Computed values

Formula & Symmetry & Case & Functional & Remark & Result & measured \\
\hline
MoSi6W2 & No. 21 & - & DFT-PBE & - & a 4.616 Å; b-axis lattice constant 8.005 Å; unit-cell edge length c 6.637 Å & - \\
ordered Ga0.5Al0.5As0.5Sb0.5 & No. 25 & point defect Se_{Sb}, 12.5% Se-doped & DFT-PBEsol & - & a 4.207 Å; b-axis lattice constant 4.137 Å; unit-cell edge length c 5.895 Å; average distance from the dopant site to its 4 nearest neighbors 2.576 Å; atomic volume change ΔΩ/Ω0 -0.560 % & - \\
O2Si & No. 5 & point defect N_{O} (site 3 of 8), 12.5% N-doped & DFT-PBE & - & a 7.751 Å; b-axis lattice constant 12.16 Å; unit-cell edge length c 4.981 Å; average distance from the dopant site to its 2 nearest neighbors 1.696 Å; atomic volume change ΔΩ/Ω0 2.946 % & - \\
Ag2AuTi & No. 123 & - & DFT-PBEsol & - & a 3.363 Å; unit-cell edge length c 5.918 Å; density 11.42 g/cm³; mean nearest-neighbor separation 2.800 Å; shortest interatomic distance 2.799 Å & - \\
C14 Os2Zr & - & point defect Sc_{Zr}, 1 of 12 replaced & DFT (r2SCAN) & - & a 5.197 Å; unit-cell edge length c 8.577 Å; average distance from the dopant site to its 16 nearest neighbors 3.083 Å; atomic volume change ΔΩ/Ω0 -0.099 % & - \\
ordered In0.5Al0.5BP2 & No. 38 & - & DFT (r2SCAN) & - & a 3.539 Å; b-axis lattice constant 7.085 Å; unit-cell edge length c 21.52 Å & - \\
rock-salt TiN & Fm-3m & V substituting for Ti, 1 in 16 & DFT-PBE & - & a 4.241 Å; average distance from the dopant site to its 6 nearest neighbors 2.118 Å; atomic volume change ΔΩ/Ω0 -0.551 % & - \\
ordered Al0.5Ga0.5As & No. 8 & - & DFT-PBEsol & - & a 17.45 Å; b-axis lattice constant 4.015 Å; unit-cell edge length c 8.030 Å; density 4.486 g/cm³; mean nearest-neighbor separation 2.454 Å; β (conventional cell) 103.3 ° & - \\
ordered CuS0.5Se0.5 & No. 156 & point defect Sb_{Se} (site 3 of 3), 16.7% Sb-doped & DFT-PBE & - & a 3.873 Å; unit-cell edge length c 17.36 Å; average distance from the dopant site to its 5 nearest neighbors 2.618 Å; atomic volume change ΔΩ/Ω0 0.745 % & - \\
PbHfS3 & Pnma & - & DFT-PBE & - & a 9.264 Å; b-axis lattice constant 3.785 Å; unit-cell edge length c 14.13 Å; density 6.462 g/cm³; mean nearest-neighbor separation 2.577 Å; shortest interatomic distance 2.507 Å & a = 8.988, b = 3.739, c = 13.924 Å (diffraction, on the paper's own axes), density = 6.84 g/cm³ (orthorhombic, X-ray density) \\
ordered Ge0.25Si0.75O2 & No. 65 & point defect N_{O} (site 1 of 3), 1 of 16 replaced & DFT-PBEsol & - & a 5.996 Å; b-axis lattice constant 6.047 Å; unit-cell edge length c 5.495 Å; average distance from the dopant site to its 3 nearest neighbors 1.843 Å; atomic volume change ΔΩ/Ω0 0.810 % & - \\
C3Hf2Zr & No. 164 & - & DFT-PBE & - & a 3.303 Å; unit-cell edge length c 8.093 Å; density 10.52 g/cm³; mean nearest-neighbor separation 2.332 Å; shortest interatomic distance 2.328 Å & - \\
ordered Mg0.875Zn0.125O & No. 10 & point defect Cl_{O} (site 4 of 4), 6.25% Cl-doped & DFT (r2SCAN) & - & a 5.242 Å; b-axis lattice constant 3.038 Å; unit-cell edge length c 10.16 Å; average distance from the dopant site to its 6 nearest neighbors 2.364 Å; atomic volume change ΔΩ/Ω0 7.024 % & - \\
S & No. 221 & - & DFT (LDA) & - & a 2.526 Å; density 3.302 g/cm³; mean nearest-neighbor separation 2.526 Å; avg. distance from S to its 6 NNs 2.526 Å & S (octahedral (orthorhombic), Fddd): density = 2.07 g/cm³ (273 K) \\
rammelsbergite (As2Ni) & No. 58 & point defect Cu_{Ni}, 1 of 8 replaced & DFT (r2SCAN) & doubtful: the k-mesh, or the interpolation on it, may be too coarse & a 4.729 Å; unit-cell edge length c 3.604 Å & - \\
CdMgO3Zn & No. 11 & - & DFT (r2SCAN) & - & a 5.507 Å; b-axis lattice constant 3.088 Å; unit-cell edge length c 7.601 Å; density 6.426 g/cm³; mean nearest-neighbor separation 2.136 Å; β (conventional cell) 90.18 ° & - \\
ordered Hf0.25Zr0.75O2 & No. 115 & - & DFT-PBE & - & a 3.617 Å; unit-cell edge length c 10.56 Å & - \\
BiLi & No. 123 & - & DFT-PBEsol & - & a 3.332 Å; unit-cell edge length c 4.140 Å; density 7.800 g/cm³; mean nearest-neighbor separation 3.136 Å; shortest interatomic distance 3.136 Å & a = 3.361 Å (tetragonally distorted CsCl (AuCu type), CsCl-like cell, one formula unit), density = 7.43 g/cm³ (tetragonal, X-ray) \\
ordered Ge0.5SiSn0.5C & No. 156 & - & DFT-PBEsol & - & a 3.487 Å; unit-cell edge length c 8.747 Å & - \\
CrFeRh2 & No. 47 & - & DFT-PBEsol & doubtful & a 2.631 Å; b-axis lattice constant 3.586 Å; unit-cell edge length c 5.291 Å; density 10.43 g/cm³; mean nearest-neighbor separation 2.585 Å; shortest interatomic distance 2.583 Å & - \\
NaOSY & No. 156 & - & DFT-PBEsol & - & a 4.262 Å; unit-cell edge length c 6.326 Å; density 2.670 g/cm³; mean nearest-neighbor separation 2.261 Å; shortest interatomic distance 1.936 Å & - \\
ordered W0.75Mo0.25N & No. 187 & - & DFT (r2SCAN) & - & a 5.720 Å; unit-cell edge length c 2.888 Å & - \\
O5Ta2 & No. 59 & point defect Cl_{O} (site 3 of 3), 10% Cl-doped & DFT-PBEsol & - & a 3.844 Å; b-axis lattice constant 14.09 Å; unit-cell edge length c 3.845 Å; average distance from the dopant site to its 2 nearest neighbors 2.466 Å; atomic volume change ΔΩ/Ω0 7.907 % & - \\
CuSn4 & - & (110)-oriented film, approximately 8 Å thick & DFT-PBEsol & - & a 6.280 Å; b-axis lattice constant 6.694 Å; mean nearest-neighbor separation 2.653 Å; thickness between the outermost atoms 7.110 Å & - \\